Calculated properties

In the lab, unstrained ZnGeN2 (orthorhombic, Pna21) shows a band gap of 3.3 eV. When beta-NaFeO2-type ZnGeN2 ((001) in-plane biaxial strain of -3%) is calculated with HSE06@PBE, the computed VBM–CBM gap is 3.24 eV. We ran PBE0 on Sn2CSi5 (Cmm2) (-0.75% uniaxial strain along [010]) (remark: doubtful: the k-points may have missed a band edge, or a crossing of bands) and found that its computed smallest direct gap is 0.407 eV. When MnSe (P63/mmc, hexagonal) is calculated with LDA (remark: not the ground state; doubtful), the DOS at E_F is 0.848 states/eV per atom, the average band velocity magnitude at E_F is 2.796 10⁵ m/s and the spin polarisation near the Fermi level is -53.14 %. When GeSi4 (C2/m) (+2% uniaxial strain along [010]) is calculated with PBE, the mean atomic volume is 21.3 Å3/atom. We ran SCAN on AgHg2GaS4 (Pmn21, orthorhombic) and found that its effective mass of electrons is 0.08 m_e. When GaAl2P3 (I-4m2, tetragonal) is calculated with PBEsol, the computed VBM–CBM gap is 1.45 eV. As measured, CuZn (Pm-3m) has a volume of 12.77 Å³/atom (diffraction). When β′-CuZn is calculated with LDA, the mean atomic volume is 11.8 Å3/atom. Experiment gives TaP (α) a density of 11.04 g/cm³ (X-ray). When TaP (P-6m2, hexagonal) is calculated with PBE, the crystallographic density D_x is 11.05 g/cm³, the average distance from each atom to its closest neighbor is 2.541 Å, the unit cell dimension a is 3.320 Å, the lattice parameter c is 3.335 Å and the average Ta-site bond length (6 nearest neighbors) is 2.541 Å.